Calculated properties

Crystal, Symmetry, observed, Method, Remark, Volume per atom [Å^3/atom]
Cu4O3, I41/amd, volume 12.09 Å³/atom (diffraction), BLYP, -, 13
L21 Co2MnSi, -, volume 11.09 Å³/atom (diffraction), optB86b-vdW, -, 11
Fe2VSn, Fm-3m, volume 13.23 Å³/atom (diffraction), r2SCANh, -, 14
UB4, P4/mbm, volume 9.97 Å³/atom (diffraction), DFT (PBEsol), -, 10
Sm4GaSbS9, Aea2, "volume 22.52 Å³/atom (293 K, diffraction)", r2SCAN+rVV10, -, 23
anti-La2O3-type Mg3Sb2, -, volume 26.18 Å³/atom (diffraction), PBE0, -, 26
rock-salt RbBr, Fm-3m, volume 40.65 Å³/atom (diffraction), MS2, -, 41
L21 Ni2VGa, -, volume 12.23 Å³/atom (diffraction), r2SCAN meta-GGA, -, 12
Na2Ta4O11, R-3c, volume 11.99 Å³/atom (diffraction), revPBE+D3, -, 12
CdFe2O4 spinel ferrite, -, -, r2SCAN+U, -, 12
Na2Ti2As2O, I4/mmm, -, MS2, -, 18
NbSbO4, Pna21, volume 13.47 Å³/atom (diffraction), HSE06+D3, -, 13
L12 YPt3, Pm-3m, volume 16.84 Å³/atom (diffraction), BLYP, -, 19
scheelite-type CaMoO4, I41/a, volume 12.98 Å³/atom (diffraction), AM05, -, 13
KAg2SbS3, P-1, "volume 24.70 Å³/atom (293 K, diffraction)", vdW-DF-cx, -, 24
1T-CrTe2, -, -, vdW-DF3-opt2, -, 25
CsCl-type TmCd, -, volume 24.21 Å³/atom (diffraction), optB86b-vdW, -, 24
Ba2V4Te3O18, C2/c, "volume 15.09 Å³/atom (293 K, diffraction)", revTPSS, -, 15
Sn4As3, R-3m, volume 24.76 Å³/atom (diffraction), PBE+D3, -, 25
Sn2P2Se6, P21/c, volume 25.25 Å³/atom (diffraction), vdW-DF3-opt2, -, 25
Fe7C3, Pnma, volume 9.31 Å³/atom (diffraction), r2SCAN0, it relaxed far from the starting structure, 10
gray As, R-3m, "volume 21.30 Å³/atom (4 K, diffraction)", r2SCAN+D4, -, 22
rock-salt NbC, Fm-3m, volume 11.16 Å³/atom (diffraction), vdW-DF2, -, 12
RbCu2VS4, Ama2, "volume 22.71 Å³/atom (293 K, diffraction)", r2SCAN meta-GGA, -, 23